Simulation summary

| Formula | Space group | Case | Theory | Remark | Result | measured |
|---|---|---|---|---|---|---|
| spinel ZnCr2S4 | - | - | vdW-DF3-opt2 | - | G_iso 39.5 GPa; isotropic Young's modulus 104 GPa; polycrystalline Poisson's ratio ν 0.313; elastic constant C11 136 GPa; elastic constant C12 70.8 GPa; elastic constant C13 70.8 GPa | - |
| rhombohedral Tl2O | R-3m | - | rVV10 | - | ΔHf -0.68 eV atom⁻¹ | formation enthalpy = -178.7 kJ/mol (298 K) |
| orthorhombic CrC6O6 | Pnma | - | vdW-DF2 | - | unit cell dimension a 11.650 Å; lattice parameter b 11.042 Å; lattice parameter c 6.274 Å | a = 11.769, b = 11.092, c = 6.332 Å (diffraction, on the paper's own axes) |
| tetragonal Na2MnGe2Se6 | I4/mcm | - | PBEsol | - | ΔHf -0.53 eV atom⁻¹ | - |
| Cu2MnIn | Fm-3m | - | r2SCAN+rVV10 | - | atomic volume 14.5 Å^3/atom | volume = 14.80 Å³/atom (diffraction) |
| zircon-type LuPO4 | I41/amd | - | optB88-vdW | - | B0 156 GPa | bulk modulus = 184 GPa (powder, high-pressure X-ray diffraction) |
| monoclinic RbAuCl4 | C2/c | - | HSE06+D3 | - | unit cell dimension a 12.187 Å; lattice parameter b 5.734 Å; lattice parameter c 9.870 Å; unit-cell angle β 101.56 ° | b = 5.902 Å (crystal structure determination, on the paper's own axes) |
| orthorhombic CsYHgSe3 | Cmcm | geometry from r2SCAN plus rVV10 nonlocal correlation | an optimally tuned hybrid with spin-orbit coupling | - | theoretical energy band gap 2.73 eV | band gap = 2.54 eV (orthorhombic, single crystal, (001) face, measured on (001) crystal face) |
| rutile OsO2 | - | - | r2SCAN+D4 | - | spin moment at the Os site 0.00 μ_B | - |
| tetragonal CdSiP2 | I-42d | - | SCAN | - | atomic volume 21.0 Å^3/atom | - |
| rhombohedral Na2SrGeS4 | R3c | - | BLYP | - | unit cell dimension a 24.334 Å; lattice parameter c 7.142 Å | a = 23.543, c = 6.946 Å (296 K, diffraction) |
| bismuthinite (Bi2S3) | Pnma | - | vdW-DF-cx | - | B0 41 GPa | bulk modulus = 36.6 GPa |
| CaCuP2O7 | P21/c | - | PBE0 | of the electrons alone, at long wavelengths | refractive index 1.67; optical birefringence 0.0568 | - |
| orthorhombic CsTmCdTe3 | Cmcm | - | optB86b-vdW | - | ΔHf -1.08 eV atom⁻¹ | - |
| kagome Fe3Sn2 | - | - | B3LYP | - | atomic volume 18.1 Å^3/atom | - |
| double perovskite Ba2NiWO6 | - | - | HSEsol | in its own antiferromagnetic order | magnetization M 0.00 μB per atom | - |
| hexagonal Cr2GaC | P63/mmc | - | LAK | - | G_iso 91.4 GPa; isotropic Young's modulus 224 GPa; polycrystalline Poisson's ratio ν 0.225; elastic constant C11 265 GPa; elastic constant C12 89.7 GPa; elastic constant C13 64.1 GPa | - |
| yttrium iron garnet (Y3Fe5O12) | - | - | revPBE+D3 | - | atomic volume 11.8 Å^3/atom | volume = 11.84 Å³/atom (diffraction) |
| orthorhombic EuBiW2O9 | Pnma | - | revPBE+D3 | - | ΔHf -2.11 eV atom⁻¹ | - |
| NaV2O5 | Pmmn | - | revPBE | in its own antiferromagnetic order | magnetization M 0.00 μB per atom | - |
| orthorhombic Cs2MgGe3Se8 | P212121 | - | r2SCAN-L | - | theoretical energy band gap 1.74 eV | band gap = 2.04 eV (orthorhombic) |
| gray As | - | - | r2SCAN+D3 | - | theoretical energy band gap 0.00 eV | As (grey amorphous): band gap = 1.2 eV (300 K) |
| NaCeP2Se6 | P21/c | - | AM05 | - | theoretical energy band gap 0.00 eV | - |
| Ni2TaAl | Fm-3m | - | HSE06, corrected for spin-orbit coupling | - | ΔHf -0.48 eV atom⁻¹ | - |